IrAgCu$_2$ (P4/mmm, No. 123) (pressure: 10 GPa) was studied in PBEsol, where its lowest optical phonon at the zone centre (negative if imaginary) equals 102.4 cm⁻¹. Within r²SCAN, Ru7Al (P-6m2) is found to have a volume of 13.5 Å³ per atom. As measured, SrZrO3 (Pnma) has a volume of 13.79 Å³/atom (diffraction). Within r²SCAN, SrZrO3 (C2/m) is found to have a volume of 15.3 Å³ per atom. Within PET-MAD-S 1.6 (machine-learned potential), Pb$_2$CdS$_3$ (Immm, No. 71) (biaxially strained by +4.5% in the (001) plane) is found to have a volume of 25.9 Å³ per atom. Within GAM, Ti2Ag (I4/mmm) (+1% uniaxial strain along [100]) is found to have a density of states within about 0.2 eV of the Fermi level of 0.728 states/eV per atom, a mean Fermi velocity of 3.101 10⁵ m/s, an energy relative to the unstrained cell of 0.033 meV/atom and a uniaxial stress, positive in tension of 1.203 GPa. Within r²SCAN, PdPt (C2/m, No. 12) is found to have a lowest optical phonon at the zone centre (negative if imaginary) of 95.15 cm⁻¹. Ta$_2$Tl (I4/mmm, No. 139) was studied in r²SCAN (remark: without LO-TO splitting), where its highest zone-center phonon frequency equals 155 cm⁻¹. Within r²SCAN, rock-salt PbTe (Fm-3m) (+0.75% uniaxial strain along [110]) is found to have an energy relative to the unstrained cell of 0.295 meV/atom and a uniaxial stress, positive in tension of 0.363 GPa. beta-TeO$_3$ (biaxially strained by +0.8% in the (10$\bar{1}$0) plane) was studied in PBEsol, where its energy relative to the unstrained cell equals 1.236 meV/atom and its mean in-plane stress, positive in tension equals 2.102 GPa. Within PBEsol, BaRhSbO$_6$ (P312, No. 149) is found to have a net magnetic moment of 0.22 μB per atom. Within PET-OMAD-S (machine-learned potential), ordered Nb$_3$Te$_{0.5}$Se$_{0.5}$ (Pm$\bar{3}$, No. 200) is found to have a transverse speed of sound in a polycrystal of 3.038 km/s and an elastic Debye temperature of 389.8 K. Within r²SCAN, CaAg$_2$GeSi (I4mm, No. 107) is found to have a volume of 19.7 Å³ per atom. AuLi$_3$ (Pm$\bar{3}$m, No. 221) was studied in r²SCAN, where its formation energy equals -0.35 eV per atom. Within r2SCAN+rVV10, MnS$_2$ (Pa$\bar{3}$, No. 205) is found to have a volume of 13.9 Å³ per atom. Within PET-OMAD-S (machine-learned potential), AlB$_3$P$_2$Sb$_2$ (Cmm2, No. 35) is found to have an elastic Debye temperature of 448.8 K. Ti$_2$Cr (Cmcm, No. 63) (uniaxial [010] strain of -2.4%) was studied in PBEsol, where its density of states within about 0.2 eV of the Fermi level equals 1.341 states/eV per atom, its energy relative to the unstrained cell equals 2.884 meV/atom and its uniaxial stress, positive in tension equals -2.935 GPa.